First-principles data

With PBEsol, we obtain for Cr3Si-type Nb$_3$Rh (-1% uniaxial deformation along [110]) a volume of 16.6 Å³ per atom. As measured, unstrained Nb3Rh (Pm-3n) has a volume of 16.73 Å³/atom (diffraction).
Calculations on VMoSe$_3$Te (#156) with r²SCAN+D3(BJ) (remark: without LO-TO splitting) yield a highest zone-center phonon of 346 cm⁻¹.
With PBEsol, we obtain for wurtzite zinc telluride (under biaxial strain of +2.4% in the (10-10) plane, other dimensions fixed) (remark: without LO-TO splitting) a highest zone-center phonon of 171 cm⁻¹. Experiment gives unstrained ZnTe (F-43m) a highest zone-centre phonon of 176.8 cm⁻¹ (inelastic neutron scattering at room temperature).
Calculations on AuNi$_2$Zn (#119) with PBEsol yield a volume of 12.6 Å³ per atom.
Calculations on MgInAlSe$_4$ (#82) (under biaxial strain of +1.5% in the (110) plane, other dimensions fixed) with PBEsol yield a static dielectric constant of 9.2.
With PBEsol, we obtain for CaPdF$_6$ (#225) a lowest optical phonon at the zone centre (negative if imaginary) of -49.59 cm⁻¹, a mean electronic relative permittivity of 2.357, a long-wavelength refractive index (mean over directions) of 1.535 and a birefringence (extraordinary less ordinary index) of 0.000.
With AM05, we obtain for LiNa$_2$CuO$_2$ (#139) a lowest optical phonon at the zone centre (negative if imaginary) of 166.7 cm⁻¹.
Calculations on PtCoSi (#216) with TM yield a density of states within about 0.2 eV of the Fermi level of 0.461 states/eV per atom and a mean Fermi velocity of 6.247 10⁵ m/s.